According to r2SCAN+D3(BJ), 1T-HfTe2 (space group P-3m1) has a B0 of 26 GPa.
At the PBEsol level, Y2V2CSi2 (space group C2/m) shows a ΔHf of -0.67 eV atom⁻¹.
At the PET-MAD-S 1.6 (machine-learned potential) level, Ge3MoNb4 (space group I4/mcm) shows a B0 of 174 GPa.
According to r²SCAN, Hf2N (space group I41/amd) has a volumetric mass density of 13.31 g/cm³, a nearest-neighbor distance averaged over all atoms of 2.210 angstrom, a lattice parameter a of 4.445 angstrom, a unit-cell edge length c of 9.369 angstrom and an average Hf-site bond length (3 nearest neighbors) of 2.221 angstrom.
At the HSE06 level, Li7Nb12O24 (space group P-1) (remark: doubtful: the cell isn't fully relaxed) shows a calculated energy band gap of 0.00 eV.
At the r²SCAN level, P2Sc3Sn (space group P6_3/mmc) shows a volumetric mass density of 4.196 g/cm³, a nearest-neighbor distance averaged over all atoms of 2.674 angstrom, a lattice parameter a of 3.718 angstrom, a unit-cell edge length c of 20.86 angstrom and an average P-site bond length (6 nearest neighbors) of 2.612 angstrom.
At the r²SCAN level, In5Al3P4Sb4 (space group R3m) (+1.6% biaxial strain in the (0001) plane) shows a strain energy of 5.320 meV/atom and a mean in-plane stress σ∥ (positive = tensile) of 1.849 GPa.
According to PBEsol, SrLa2NbO6 (space group R-3) has a density of electronic states g(E) within roughly 0.2 eV on either side of the Fermi level of 0.484 states/eV per atom.
According to PET-OMat-S (machine-learned potential), MgPd4O8 (space group R-3m) (+2.4% shear strain between [11-20] and [1-100]) has a strain energy of 6.895 meV/atom and a stress in shear of -2.006 GPa.
At the evGW@r2SCAN level, BrMgSbTe2 (space group C2/m) (in the unit cell of MgSbTe2I) shows a calculated energy band gap of 2.14 eV.
According to HSE06, MgCd4Te5 (space group R3m) has a calculated Eg^dir of 1.730 eV.
At the r²SCAN level, Lu (space group P6_3/mmc) shows an atomic volume of 29.0 Å³ per atom. When it is measured, the volume is 29.69 Å³/atom (diffraction).
At the BEEF-vdW level, B2Nb3 (space group P4/mbm) (ε_biax = +2.4% in the (001) plane) shows a density of electronic states g(E) within roughly 0.2 eV on either side of the Fermi level of 0.283 states/eV per atom.
At the mBJ level, beta-CrO4P (alternating spin-up and spin-down (010) planes) shows a largest local magnetic moment (spin contribution) of 2.752 Bohr magnetons. Experimentally, CrO4P (Cmcm) has an ordered moment of 2.55 μB (for Cr, 5 K, powder neutron diffraction).
At the WC level, Cd3Ga3Ge2Pt (space group P-62m) (remark: doubtful) shows a density of electronic states g(E) within roughly 0.2 eV on either side of the Fermi level of 0.437 states/eV per atom.
At the OFR2 level, Ag7Ga (space group Fmmm) shows an atomic volume of 16.6 Å³ per atom.
At the HSE06 level, CuHfLiS4Zn (space group P222) shows a distance from lithium to the furthest atom in its first coordination sphere of 2.401 angstrom.
At the r²SCAN level, PuRu3C (space group Pm-3m) shows a net magnetic moment μ of 0.80 μB/atom.
According to HSE06, PbNiC2O6 (space group R-3m) (at 7.5 GPa) has a largest local magnetic moment (spin contribution) of 1.760 Bohr magnetons.
According to HISS, AlBMn (space group C2/m) (+3.6% biaxial strain parallel to (001), zero out-of-plane strain) has a calculated Eg^dir of 0.992 eV, a strain energy of 38.87 meV/atom and a mean in-plane stress σ∥ (positive = tensile) of 15.84 GPa.
According to r²SCAN, CGe7Si2 (space group R3m) (at a pressure of 3 GPa) has a lattice parameter a of 3.789 angstrom, a unit-cell edge length c of 46.72 angstrom, a volumetric mass density of 4.945 g/cm³, a nearest-neighbor distance averaged over all atoms of 2.274 angstrom, a minimum first-shell distance around Ge of 1.993 angstrom and a distance from germanium to the furthest atom in its first coordination sphere of 2.409 angstrom.
At the PBEsol level, Co2CuIn2 (space group I4/mmm) shows an atomic volume of 14.6 Å³ per atom.
At the PET-OMAD-S (machine-learned potential) level, GaIn4Sb6Sc (space group Pmm2) shows a wavenumber of the lowest-lying optical phonon at the Brillouin zone centre (negative if imaginary) of 27.83 cm⁻¹.
According to WC, Fe2Pd2Pt3 (space group C2/m) (parallel (FM) spin order) has a largest local magnetic moment (spin contribution) of 3.011 Bohr magnetons.
According to MACE-MPA-0 (machine-learned potential), LuZr8 (space group P6/mmm) has a C44 of 33.99 GPa, a Poisson's ratio νH in the Hill approximation of 0.305, a longitudinal wave velocity of the polycrystalline aggregate of 4.563 km/s, a transverse elastic wave velocity in the polycrystal of 2.416 km/s and a θD from elastic constants of 280.4 K.
At the SOGGA level, LaNi4Pb (space group Cmmm) (in the unit cell of LaNi4Ge) shows a density of electronic states g(E) within roughly 0.2 eV on either side of the Fermi level of 0.593 states/eV per atom.
At the PBEsol level, AsB10N8P (space group C222) shows a density of electronic states g(E) within roughly 0.4 eV on either side of the Fermi level of 0.036 states/eV per atom.
At the r2SCAN+rVV10 level, C5H8F4N2O (space group C2/c) (ε_biax = -0.75% in the (001) plane) (remark: doubtful) shows an effective mass of electrons of 2.87 mₑ.
According to LDA, Rb2SnTe4Zn (space group I-42m) (under uniaxial strain of -0.5% in the [001] direction) has a calculated Eg^dir of 1.013 eV.
At the PBEsol level, Cd4ZnSeTe4 (space group Cm) shows a θD from elastic constants of 175.0 K and a harmonic average of the effective mass of holes over crystal directions of 0.145 mₑ.
At the PET-OMat-S (machine-learned potential) level, MgNbFeAl (space group F-43m) shows an atomic volume of 14.8 Å³ per atom.
According to Stillinger-Weber (force field), ordered CdS0.5Se0.25Te0.25 (space group P3m1) has a B0 of 53 GPa.